How well do first-principles methods describe Pr5Co19B6 (P6/mmm)?

Lattice constant c
- calculated, DFT-PBE: 16.54 Å
- measured: 16.56 Å (diffraction)

Lattice constant a
- calculated, DFT-PBE: 5.139 Å
- measured: 5.126 Å (298 K)
- measured: 5.139 Å (298 K)

Volume
- calculated, DFT-r2SCAN: 12.59 Å³/atom
- calculated, DFT-PBE: 12.61 Å³/atom
- measured: 12.56 Å³/atom (diffraction)